DFT results

| formula | symmetry | functional | remark | result | measured |
|---|---|---|---|---|---|
| antifluorite Na₂O | - | hybrid DFT (HSE06) | - | theoretical minimum direct band gap 3.50 eV | - |
| BiI₂Br | No. 71 | hybrid DFT (HSE06) | - | theoretical minimum direct band gap 1.76 eV | - |
| YWN₃ | No. 161 | hybrid DFT (HSE06) | - | theoretical minimum direct band gap 2.60 eV; theoretical band gap in the presence of spin-orbit coupling 2.34 eV | - |
| Ba2AuO3 | C2/m | hybrid DFT (HSE06) | - | theoretical minimum direct band gap 2.97 eV; theoretical band gap in the presence of spin-orbit coupling 2.47 eV | - |
| BiSI | No. 59 | HSE06+D3 | - | theoretical minimum direct band gap 1.78 eV; density 6.20 g/cm3; ΔE vs. competing phases 78 meV per atom | BiSI (Pnma): smallest direct gap = 1.63 eV (room-temperature photoluminescence peak); BiSI (paraelectric phase I, Pnma): density = 6.6 g/cm³ |
| Ba3In2WO9 | P-3m1 | hybrid DFT (HSE06) | - | theoretical minimum direct band gap 4.03 eV; density 7.46 g/cm3; ΔE vs. competing phases 9 meV per atom | - |
| ThNF | No. 166 | hybrid DFT (HSE06) | - | theoretical minimum direct band gap 3.27 eV; density 9.40 g/cm3; ΔE vs. competing phases -129 meV per atom | band gap = 3.0 eV (approximate experimental value) |
| 2H-MoTe₂ | - | hybrid DFT (HSE06) | - | theoretical minimum direct band gap 1.44 eV | smallest direct gap = 1.03 eV (room-temperature photoluminescence) |
| NaInO₂ | No. 166 | hybrid DFT (HSE06) | - | theoretical minimum direct band gap 3.67 eV | band gap = 3.9 eV (rhombohedral delafossite, powder, diffuse reflectance spectroscopy) |
| Ho₂MgTiO₆ | No. 4 | hybrid DFT (HSE06) | 4f levels left out | theoretical minimum direct band gap 3.74 eV | - |
| Hg₄SiS₆ | No. 9 | hybrid DFT (HSE06) | - | theoretical minimum direct band gap 1.28 eV | - |
| RbNaGe₂I₆ | No. 1 | hybrid DFT (HSE06) | - | theoretical minimum direct band gap 2.52 eV | - |
| BeHfF6 | C2/c | DFT (r2SCAN) | - | theoretical minimum direct band gap 7.41 eV | - |
| Li₃BaCd₂P₃ | No. 160 | hybrid DFT (HSE06) | - | theoretical minimum direct band gap 1.45 eV | - |
| LaB₃N₄ | No. 187 | hybrid DFT (HSE06) | - | theoretical minimum direct band gap 2.70 eV | - |
| Rb₂ZnTe₂ | No. 59 | hybrid DFT (HSE06) | - | theoretical minimum direct band gap 1.62 eV | - |
| TlLaSnTe₃ | No. 44 | hybrid DFT (HSE06) | - | theoretical minimum direct band gap 1.16 eV | - |
| Li₂SnSiS₄ | No. 8 | DFT (PBEsol) | - | theoretical minimum direct band gap 2.03 eV | - |
| Bi₂MnTe₄ | No. 166 | hybrid DFT (HSE06) | - | theoretical minimum direct band gap 1.21 eV | band gap = 0.17 eV (single crystal, 30 K, infrared interband onset) |
| YTiSbO₆ | No. 149 | hybrid DFT (HSE06) | - | theoretical minimum direct band gap 4.89 eV; theoretical band gap in the presence of spin-orbit coupling 4.72 eV; density 5.26 g/cm3; ΔE vs. competing phases 15 meV per atom | - |
| AgHgVO₄ | No. 5 | hybrid DFT (HSE06) | - | theoretical minimum direct band gap 3.22 eV | - |
| ICl₃ | No. 2 | hybrid DFT (HSE06) | - | theoretical minimum direct band gap 2.77 eV | - |
| beta-Si3N4 | P63/m | hybrid DFT (HSE06) | - | theoretical minimum direct band gap 6.03 eV; density 3.21 g/cm3 | density = 3.187 g/cm³ (β, X-ray density); Si3N4 (γ, spinel, Fd-3m): band gap = 5.05 eV |
| CsKHfO₃ | No. 107 | hybrid DFT (HSE06) | - | theoretical minimum direct band gap 4.50 eV | - |